Computed values

## rhombohedral MgGaAlO4 (space group R3m, rhombohedral), under 3 GPa pressure
GGA-PBEsol results
remark: without LO-TO splitting
highest Γ-point phonon frequency: 724 cm-1

## monoclinic SnGeF8 (space group C2/m, monoclinic), uniaxial strain ε = +1% along [010]
PBE0@PBE results
theoretical energy band gap: 6.49 eV

## LiPt (space group P-6m2)
WC results
volume per atom: 13.6 Å3/atom
measured: volume = 13.62 Å³/atom (diffraction)

## ScCu2InO4 (space group C2/m), -2.25% biaxial strain in the (001) plane
r2SCAN+D3(BJ) results
theoretical smallest direct gap: 1.757 eV

## In2AlB3P6 (space group P-6)
rev-vdW-DF2 results
formation energy: 0.21 eV/atom

## B2 GaRu
LDA results
DOS within ~0.2 eV of E_F: 0.952 states/eV per atom
⟨v_F⟩: 4.614 10⁵ m/s
Drude plasma energy ħω_p averaged over directions: 7.373 eV
direction-averaged ρλ: 5.763 10⁻¹⁶ Ω m²

## rock-salt InAs (space group Fm-3m)
GGA-PBEsol results
density ρ: 6.966 g cm⁻³
average nearest-neighbor distance: 2.828 Å
cell length a: 5.656 Å
average nearest-neighbor distance at the 8-coordinate As site: 3.121 Å
measured: InAs (F-43m): density = 5.66 g/cm³ (300 K)

## Sc2AlInN4 (space group Pmm2), -0.8% biaxial strain in the (001) plane
GGA-PBEsol results
electron effective mass: 0.54 m0

## trigonal AlGa5P6 (space group P3m1, trigonal)
GFN1-xTB (tight binding) results
volume per atom: 22.3 Å3/atom

## WSeTe, sheet, -1% biaxial strain in its plane
r2SCAN+D3(BJ) results
remark: without LO-TO splitting
highest Γ-point phonon frequency: 287 cm-1

## monoclinic Ge2Si3 (space group C2/m, monoclinic), (001) in-plane biaxial strain of +1%
r²SCAN results
cell length a: 13.08 Å
unit-cell parameter b: 3.950 Å
unit-cell edge length c: 9.561 Å
density ρ: 3.566 g cm⁻³
average nearest-neighbor distance: 2.381 Å
d_min(Si–first shell): 2.359 Å

## ScGaO3 (space group R3c), +1% biaxial strain in the (0001) plane
r²SCAN results
theoretical smallest direct gap: 4.038 eV

## trigonal WTaS3Te (space group P3m1, trigonal)
PBE+D3(BJ) results
density ρ: 8.322 g cm⁻³
average nearest-neighbor distance: 2.491 Å
cell length a: 3.314 Å
unit-cell edge length c: 12.35 Å
average nearest-neighbor distance at the 3-coordinate W site: 2.410 Å

## orthorhombic SnZnCdO4 (space group Imma, orthorhombic)
GGA-PBEsol results
remark: doubtful
harmonic mean of the directional hole effective masses: 1.942 m0

## zincblende silver chloride
GGA-PBEsol results
volume per atom: 25.5 Å3/atom
measured: AgCl (Fm-3m): volume = 21.33 Å³/atom (diffraction)

## orthorhombic PbCdTi2 (space group Pmmm, orthorhombic), (001) in-plane biaxial strain of -1.5%
PET-OMAD-S (machine-learned potential) results
minimum optical phonon frequency ω_min at the Γ point (imaginary modes negative): 76.71 cm-1

## InAlAsSb (space group P3m1), +0.75% biaxial strain in the (10-10) plane
LDA results
energy difference ΔE with respect to the unstrained lattice: 1.047 meV/atom
average in-plane stress (σ_xx + σ_yy)/2 (tensile > 0): 0.801 GPa

## rhombohedral SnSiO4 (space group R-3m, rhombohedral)
rigid-ion Morse (force field) results
G_VRH: 26.58 GPa
aggregate Young's modulus Y (VRH): 72.72 GPa
elastic constant C11: 125.4 GPa
elastic constant C12: 59.47 GPa
elastic constant C13: 70.15 GPa
elastic constant C33: 202.3 GPa

## tetragonal Ti2CaPbO6 (space group I-42m, tetragonal)
WC results
remark: doubtful: it includes the strain energy of another functional's geometry
formation energy: -2.99 eV/atom

## hexagonal In6HgAg (space group P-6m2, hexagonal), (0001) in-plane biaxial strain of -1.5%
GGA-PBEsol results
volume per atom: 23.5 Å3/atom

## hexagonal MnK6Te4 (space group P63mc, hexagonal), magnetic moments reversed on every other (0001) plane
GGA-PBE results
remark: doubtful: it includes the strain energy of another functional's geometry
energy referenced to the solution from a ferromagnetic initial guess: -3.03 meV per Mn atom

## monoclinic AlGa3O6 (space group Cm, monoclinic)
GW (G0W0 from PBE) results
theoretical smallest direct gap: 4.455 eV
measured: Al0.5Ga1.5O3 (alloy, monoclinic beta, C2/m): band gap = 5.15 eV (film, XPS energy loss onset)

## hexagonal NbY (space group P-6m2, hexagonal)
GGA-PBEsol results
remark: without LO-TO splitting
highest Γ-point phonon frequency: 153 cm-1

## hexagonal InC (space group P63/mmc, hexagonal)
PW91 results
minimum optical phonon frequency ω_min at the Γ point (imaginary modes negative): 63.95 cm-1

## rhombohedral Zn4CdS5 (space group R3m, rhombohedral), +2.25% [0001] uniaxial strain, lateral dimensions fixed
PET-MAD-S 1.6 (machine-learned potential) results
energy difference ΔE with respect to the unstrained lattice: 4.417 meV/atom
uniaxial normal stress (compression negative): 2.982 GPa

## cubic NiCo (space group Pm-3m, cubic)
r²SCAN results
DOS within ~0.2 eV of E_F: 1.155 states/eV per atom
⟨v_F⟩: 3.547 10⁵ m/s
spin polarisation near the Fermi level: -75.30 %
largest local spin magnetic moment μ_spin: 1.926 Bohr magnetons
measured: NiCo (Fm-3m): ordered moment = 1.8 μB (for Co, neutron diffraction)

## trigonal VMo3S5Se3 (space group P3m1, trigonal)
PBE+D3(BJ) results
volume per atom: 18.0 Å3/atom

## trigonal TiSiC2 (space group P3m1, trigonal)
PET-OMat-S (machine-learned potential) results
remark: without LO-TO splitting
highest Γ-point phonon frequency: 810 cm-1

## orthorhombic magnesium indium oxide (space group Imma, orthorhombic)
GGA-PBEsol results
volume per atom: 12.6 Å3/atom

## Ga3PAs2 (space group P3m1)
GGA-PBE results
elastic constant C13: 30.47 GPa
elastic constant C33: 142.2 GPa
elastic constant C44: 39.07 GPa
Poisson's ratio (Voigt–Reuss–Hill average): 0.232
hardness (Vickers, empirical estimate): 6.632 GPa
aggregate compressional wave velocity V_P: 5.147 km s⁻¹

## CdZnTe2 (space group P-4m2)
PET-MAD-S 1.6+D3(BJ) (machine-learned potential) results
volume per atom: 31.1 Å3/atom

## cubic Ti2LaKO6 (space group Fm-3m, cubic)
HSEsol results
theoretical energy band gap: 3.23 eV